{"compound": "KH2N", "space_group": "P42/ncm", "method": "MACE-MPA-0+D3(BJ) (machine-learned potential)", "E_f [eV atom⁻¹]": -0.51, "measured": "KH2N (P21/m): formation enthalpy = -129 kJ/mol, or -0.334 eV/atom (298 K)"}